| compound | symmetry | expt. | method | calculated E_gap [eV] |
|---|---|---|---|---|
| C26H32N6NiO8 | P-1, no. 2 | - | HSE06 | 3.50 |
| barium triselenide | P4mm, no. 99 | BaSe3 (P-421m): band gap 1.6 eV (powder, optical absorption edge) | HSE06 | 0.00 |